Calculated properties

monoclinic ordered In<sub>0.5</sub>Ga<sub>0.5</sub>AlO<sub>3</sub> (Cm, no. 8), under biaxial strain of +1.5% in the (100) plane; MACE-MPA-0 (machine-learned potential); volume 11.4 Å³ per atom
In$_2$BSb$_2$As (Imm2); PET-MAD-S 1.6 (machine-learned potential); volume 26.2 Å³ per atom
ZrTaWSi$_6$ (P2); GGA-PBE; volume 14.9 Å³ per atom
BiRuTi$_2$O$_6$ (R3); GGA-PBE; volume 11.8 Å³ per atom
MgCd$_3$O$_4$ (Pm$\bar{3}$m); GGA-PBE; volume 12.9 Å³ per atom
TiSi3O8 (P-4m2), -1% uniaxial strain along [001]; PET-OMat-S (machine-learned potential); volume 19.0 Å³ per atom
Nb2CN (P-3m1), +1% biaxial strain in the (0001) plane; GGA-PBEsol; volume 10.8 Å³ per atom
O6Pb2SSe (Pm); GGA-PBEsol; volume 15.0 Å³ per atom
V$_6$OsGe (Pm$\bar{3}$); GGA-PBE; volume 13.6 Å³ per atom
NbTi$_3$Si$_2$Ge$_2$ (Pmm2), -0.8% biaxial strain in the (001) plane; PET-MAD-S 1.6 (machine-learned potential); volume 15.6 Å³ per atom
Li$_3$Au (Fm$\bar{3}$m); PET-OMat-S (machine-learned potential); volume 15.5 Å³ per atom [measured: volume 15.64 Å³/atom (diffraction)]
CdZn$_3$S$_2$Te$_2$ (Cmm2), P2 order; GGA-PBEsol; volume 24.7 Å³ per atom
MnFeTi$_2$O$_6$ (R3), at 1.5 GPa; SevenNet-l3i5 (machine-learned potential); volume 10.9 Å³ per atom
Nb$_6$AlSb (Pm$\bar{3}$); GGA-PBEsol; volume 17.5 Å³ per atom
PbSiGe$_2$ (P$\bar{4}$m2); LDA; volume 24.5 Å³ per atom
Cs$_2$Nb$_2$I$_3$Br$_3$ (Amm2), -1% biaxial strain in the (001) plane; SevenNet-l3i5 (machine-learned potential); volume 39.8 Å³ per atom
Zr2S3Te (P3m1); rev-vdW-DF2; volume 24.1 Å³ per atom
Mg5ZnO6 (P31m), +3% biaxial strain in the (10-10) plane; r²SCAN; volume 12.2 Å³ per atom
TiWAgCu (P4mm); RPBE; volume 16.1 Å³ per atom
Cr$_2$Ir$_3$Cu$_3$ (P$\bar{4}$m2), at 15 GPa; GGA-PBEsol; volume 12.0 Å³ per atom
RbNiAsO$_4$ (R$\bar{3}$); PBE+U; volume 16.0 Å³ per atom
HfSnGe$_2$O$_8$ (Cmm2); GGA-PBEsol; volume 10.8 Å³ per atom
Pb2SnTiO6 (P4/mmm); GGA-PBE; volume 13.3 Å³ per atom
Ga$_{12}$P$_6$BiSb$_4$As (Cm); MACE-MPA-0 (machine-learned potential); volume 25.0 Å³ per atom
CaLaNi$_2$S$_6$ (Fm$\bar{3}$m); r²SCAN; volume 18.6 Å³ per atom
C (R$\bar{3}$m), -3% biaxial strain in the (0001) plane; LDA; volume 8.3 Å³ per atom [measured: unstrained C (Fd-3m): volume 5.67 Å³/atom (diffraction)]
Co$_2$PtNiSi$_4$ (Pm); GGA-PBEsol; volume 12.4 Å³ per atom
Ag$_7$In$_3$ (P3m1), -1.5% biaxial strain in the (0001) plane; PBE+D3(BJ); volume 18.8 Å³ per atom
Cs$_4$ZrGeCl$_{12}$ (R$\bar{3}$m); GGA-PBEsol; volume 30.3 Å³ per atom
rhombohedral LaFeO3 (R-3c), no spin; GGA-PBE; volume 11.4 Å³ per atom [measured: LaFeO3 (Pnma): volume 12.11 Å³/atom (diffraction)]
21R-SiC (R3m), +0.75% uniaxial strain along [0001]; SevenNet-0 (machine-learned potential); volume 10.5 Å³ per atom [measured: unstrained SiC (P3m1): volume 10.33 Å³/atom (diffraction)]
MnNi$_3$ (P$\bar{6}$m2); LDA; volume 10.0 Å³ per atom [measured: MnNi3 (Pm-3m): volume 11.60 Å³/atom (diffraction)]